formula, symmetry, case, functional, calculated smallest direct gap [eV], lab value
3R-InCuO2, -, pressure: 6 GPa, DFT (PBEsol), 0.936, -
AlBP2, P3m1, biaxially strained by +0.5% in the (11-20) plane, DFT (PBE), 1.170, -
ZnBeSeTe, P3m1, "+1.5% equibiaxial strain in (0001), other strain components zero", HSE06@PBE, 2.091, -
CuAu-ordered GaAlAs2, P-4m2, +0.8% uniaxial strain along [001], HSE06@PBE, 1.819, -
half-Heusler ScNiSb, F-43m, at 10 GPa, LDA (VWN), 1.477, -
AlGaInP3, P3m1, -, DFT (PBEsol), 1.080, -
zinc-blende AlP, F-43m, +0.75% shear strain between [001] and [110], DFT (r2SCAN), 3.855, unstrained AlP (F-43m): smallest direct gap = 3.6 eV (298 K)
stishovite (SiO2), -, -, DFT (PBEsol), 5.318, "optical gap = 8.75 eV (single crystal, 290 K, optical absorption threshold)"
C, Fd-3m, biaxially strained by +2% in the (001) plane, GW (G0W0@PBE), 6.807, "unstrained C (diamond, Fd-3m): smallest direct gap = 7.3 eV (Γ25'v to Γ15c)"
antifluorite K2Se, -, -, DFT (PBEsol), 2.297, -
zinc blende ZnSe, -, biaxially strained by -2.4% in the (001) plane, HSE06@PBE, 2.405, "unstrained ZnSe (zincblende, F-43m): band gap = 2.7 eV (298 K)"
ordered Mg0.5Zn0.5O, P-6m2, biaxially strained by -1% in the (0001) plane, GW (G0W0@PBE), 3.826, "Mg0.5Zn0.5O (alloy, P63mc): band gap = 4.5 eV (film)"
ordered Hg0.5Zn0.5S, P3m1, -, hybrid DFT (HSE06), 1.516, -
AlScYN3, P3m1, biaxially strained by -2% in the (0001) plane, HSEsol, 2.434, -
wurtzite BeO, P63mc, -, DFT (r2SCAN), 8.339, band gap = 10.6 eV (wurtzite)
AlAgS2, P3m1, "+1.5% strain along [0001], no Poisson relaxation", HSE06@PBE, 2.806, "unstrained AlAgS2 (chalcopyrite, I-42d): band gap = 3.13 eV"
GaAl2As3, I-4m2, -, GLLB-SC, 2.192, -
rock-salt BaS, Fm-3m, -, DFT (r2SCAN), 2.694, "smallest direct gap = 3.94 eV (NaCl structure, 2 K, at X)"
MgSiO3 ilmenite, -, -, DFT (PBE), 5.850, "MgSiO3 (enstatite, Pbca): band gap = 8.8 eV (300 K, normal-incidence specular reflectance)"
zinc-blende BP, F-43m, +1% uniaxial strain along [111], PBE+D3(BJ), 3.263, "BP (F-43m): smallest direct gap = 4.25 eV (film, photo- and electroreflectance)"
ordered Sn0.5Ge0.5O2, I-4m2, biaxially strained by -4.5% in the (100) plane, DFT (PBE), 2.335, -
T2-Al2MgC2, P-3m1, uniaxial [11-20] strain of -3%, GLLB-SC, 4.077, -
rock salt LiI, -, -, GW (G0W0@PBE), 6.106, band gap = 6.1 eV (NaCl structure)
hexagonal diamond Si, P63/mmc, -, LAK, 1.745, "Si (Fd-3m): smallest direct gap = 3.38 eV (298 K, approximate, transition at zone centre, electromodulation reflectance)"
zinc blende ZnTe, -, pressure: 1.5 GPa, WC, 1.327, ZnTe (F-43m) at ambient pressure: band gap = 2.3 eV (bulk)
zinc blende AlAs, F-43m, uniaxial [111] strain of +2.25%, DFT (PBEsol), 1.662, unstrained AlAs (F-43m): smallest direct gap = 3.1 eV
alpha-AlH3, -, biaxially strained by +1.5% in the (0001) plane, DFT (PBEsol), 2.365, "unstrained AlH3 (R-3c): optical gap = 3.72 eV (powder, UV-vis diffuse reflectance absorption edge)"
Ba2NH, R-3m, -, r2SCAN+rVV10, 1.534, -
MgGeN2, P3m1, -, GW (G0W0@PBE), 1.287, "MgGeN2 (Pna21): band gap = 4.28 eV (film, optical transmittance)"
CuScS2, P3m1, -, GW (G0W0@PBEsol), 2.606, smallest direct gap = 2.3 eV (optical absorption)
K2S, Fm-3m, -, PBE+D3(BJ), 2.760, -
zinc blende BAs, -, -, DFT (LDA), 3.259, "smallest direct gap = 4.12 eV (298 K, ellipsometry)"